formula  symmetry  observed  theory  V/N [Å3/atom]
Ti5S8  C2/m  -  r2SCAN meta-GGA  18.1
SnGeTe2  Pm  -  r2SCAN+rVV10  30.1
delta-Al3Ni2  P-3m1  -  r2SCAN meta-GGA  13.5
In3Ag2Rb  Cmcm  -  r2SCAN meta-GGA  26.9
PdGd2Ge2  C2/m  -  r2SCAN meta-GGA  21.3
Rb4ZrTe4  P42/nmc  -  r2SCAN+rVV10  45.7
AuLaTe2  Pbcm  -  r2SCAN+rVV10  29.2
AlBa3Sb3  Cmce  -  r2SCAN meta-GGA  39.2
Hf8Cr8CdAg7S32  Fmm2  -  r2SCAN meta-GGA  20.5
ScGeTe3  R-3  -  r2SCAN+rVV10  31.1
perovskite NiErO3  Pnma  NiErO3 (P21/c): volume = 10.52 Å³/atom (diffraction)  r2SCAN meta-GGA  10.3
ZrAsSe  Immm  -  r2SCAN+rVV10  20.4